SevenNet-l3i5 (machine-learned potential) run on YBiO4 [No. 15] finished: polycrystalline shear modulus in the Voigt-Reuss-Hill approximation = 51.38 GPa, E_VRH = 134.3 GPa, highest Γ-point phonon frequency of the simulation cell = 601.3 cm⁻¹, VRH Poisson's ratio = 0.307, longitudinal wave speed cL in a polycrystal = 5.022 km/s, aggregate shear-wave velocity VS = 2.649 km/s
SevenNet-0 (machine-learned potential) run on NbMo2 [No. 164] finished: polycrystalline shear modulus in the Voigt-Reuss-Hill approximation = 43.78 GPa, E_VRH = 123.7 GPa, elastic constant C11 = 299.3 GPa, elastic constant C12 = 215.2 GPa, elastic constant C13 = 195.3 GPa, elastic constant C33 = 314.9 GPa
PET-MAD-S 1.6 (machine-learned potential) run on LiPdAu [No. 115], periodic 2/2 multilayer finished: polycrystalline shear modulus in the Voigt-Reuss-Hill approximation = 38.66 GPa, E_VRH = 101.5 GPa, VRH Poisson's ratio = 0.313, longitudinal wave speed cL in a polycrystal = 3.850 km/s, aggregate shear-wave velocity VS = 2.008 km/s, Debye temperature from elastic constants = 255.6 K
DFT (LDA) run on LiSeAsS [No. 6] finished: polycrystalline shear modulus in the Voigt-Reuss-Hill approximation = 25.68 GPa, E_VRH = 64.06 GPa, VRH Poisson's ratio = 0.247, longitudinal wave speed cL in a polycrystal = 4.266 km/s, aggregate shear-wave velocity VS = 2.471 km/s, Debye temperature from elastic constants = 305.8 K
MACE-MPA-0 (machine-learned potential) run on TiVB2 [No. 14], periodic 2/2 multilayer finished: polycrystalline shear modulus in the Voigt-Reuss-Hill approximation = 170.8 GPa, E_VRH = 416.3 GPa, VRH Poisson's ratio = 0.219, longitudinal wave speed cL in a polycrystal = 9.616 km/s, aggregate shear-wave velocity VS = 5.770 km/s, Debye temperature from elastic constants = 889.7 K
PET-OMat-S (machine-learned potential) run on PdNi3 [No. 194] finished: polycrystalline shear modulus in the Voigt-Reuss-Hill approximation = 60.01 GPa, E_VRH = 162.6 GPa, elastic constant C11 = 282.1 GPa, elastic constant C12 = 150.8 GPa, elastic constant C13 = 126.0 GPa, elastic constant C33 = 311.5 GPa
PET-MAD-S 1.6 (machine-learned potential) run on zinc-blende GaN [No. 216] finished: polycrystalline shear modulus in the Voigt-Reuss-Hill approximation = 110.2 GPa, E_VRH = 276.9 GPa, elastic constant C11 = 273.8 GPa, elastic constant C12 = 147.2 GPa, elastic constant C44 = 159.8 GPa, VRH Poisson's ratio = 0.256; vs measured: C11 285 GPa (4.7 K, picosecond acoustics); GaN (F-43m): Young's modulus 293 GPa (film, Berkovich nanoindentation), C12 149 GPa (film, 515 nm, 295 K, surface Brillouin scattering), C44 157.7 GPa (film, 515 nm, 295 K, surface Brillouin scattering); GaN (P63mc): Poisson's ratio 0.255 (isotropic average of measured elastic constants); GaN (wurtzite, P63mc): shear modulus 121 GPa (single crystal, indentation)
SevenNet-l3i5 (machine-learned potential) run on Hg2OTe [No. 122] (remark: doubtful: it relaxed to a cell whose proportions differ from the given one's by over 8%) finished: polycrystalline shear modulus in the Voigt-Reuss-Hill approximation = 5.47 GPa, E_VRH = 15.93 GPa, elastic constant C11 = 86.25 GPa, elastic constant C12 = 71.63 GPa, elastic constant C13 = 62.49 GPa, elastic constant C33 = 56.32 GPa
PET-OMat-S (machine-learned potential) run on Sc3InSe3S3 [No. 146], periodic 1/1 multilayer finished: polycrystalline shear modulus in the Voigt-Reuss-Hill approximation = 26.91 GPa, E_VRH = 71.44 GPa, elastic constant C11 = 102.8 GPa, elastic constant C12 = 53.95 GPa, elastic constant C13 = 50.35 GPa, elastic constant C33 = 105.3 GPa
PET-OMat-S+D3(BJ) (machine-learned potential) run on Tl2Al2P2SbAs [No. 6], periodic 2/2 multilayer finished: polycrystalline shear modulus in the Voigt-Reuss-Hill approximation = 26.56 GPa, E_VRH = 68.90 GPa, VRH Poisson's ratio = 0.297, longitudinal wave speed cL in a polycrystal = 4.034 km/s, aggregate shear-wave velocity VS = 2.168 km/s, Debye temperature from elastic constants = 241.7 K
MACE-MPA-0 (machine-learned potential) run on LaCeAu2Sb2Bi2 [Pmm2], 1 + 1 superlattice finished: polycrystalline shear modulus in the Voigt-Reuss-Hill approximation = 27.21 GPa, E_VRH = 70.97 GPa, highest Γ-point phonon frequency of the simulation cell = 122.8 cm⁻¹, VRH Poisson's ratio = 0.304, longitudinal wave speed cL in a polycrystal = 3.066 km/s, aggregate shear-wave velocity VS = 1.626 km/s
DFT (LDA) run on CuAu-ordered CuInS2 [No. 115] finished: polycrystalline shear modulus in the Voigt-Reuss-Hill approximation = 28.04 GPa, E_VRH = 75.58 GPa, elastic constant C11 = 132.3 GPa, elastic constant C12 = 45.78 GPa, elastic constant C13 = 70.31 GPa, elastic constant C33 = 106.2 GPa